Computed values

1. MgZnSSe [P3m1], +3% biaxial strain in the (0001) plane: DFT (r2SCAN) volume 23.6 Å3/atom
2. CoBr2, sheet, +2.4% uniaxial strain along a shortest lattice vector: DFT (PBEsol) electron work function 5.69 eV
3. B2 rhodium aluminide: DFT (PBE) volume 13.6 Å3/atom
4. gallium arsenide (GaAs) [R-3m, no. 166]: GFN1-xTB (tight binding) volume 25.5 Å3/atom [experiment: GaAs (F-43m): volume = 22.59 Å³/atom (diffraction)]